Computed values

Zr4Pd5In (P4/mmm, no. 123)
functional: SevenNet-l3i5 (machine-learned potential)
remark: without LO-TO splitting
highest zone-center phonon frequency: 194 cm-1

Ti2Mo3 (R-3m, no. 166), at the lattice parameters of V2Mo3
functional: r2SCAN-L
density of states within about 0.2 eV of the Fermi level: 0.881 states/eV per atom

2H beta-GaSe, +1% [0001] uniaxial strain, lateral dimensions fixed
functional: TASK
calculated smallest direct gap: 2.409 eV
expt.: unstrained GaSe (P63/mmc): smallest direct gap = 1.97 eV (powder, diffuse reflectance)

BaAg2SiSe4 (I-42m)
functional: M06-SX
calculated smallest direct gap: 2.143 eV
hole mass (harmonic mean over directions): 0.413 m_e

KBrI6 (C2/m, no. 12)
functional: DFT (LDA)
mean electron effective mass: 0.21 m_e

FePtAl (P63/mmc, no. 194)
functional: DFT-r2SCAN
bulk modulus: 176 GPa

ZnP2 (Pna21, no. 33), P = 10 GPa
functional: DFT-r2SCAN
calculated band gap: 1.54 eV
expt.: ZnP2 (P41212) at ambient pressure: band gap = 2.21 eV (optical spectra)

Cu4Ga (I-42m, no. 121)
functional: DFT-r2SCAN
density: 7.830 g/cm³
mean distance to the nearest neighbour: 2.359 Å
lattice constant a: 4.816 Å
lattice constant c: 5.924 Å
mean distance from the Cu site to its 11 nearest neighbours: 2.676 Å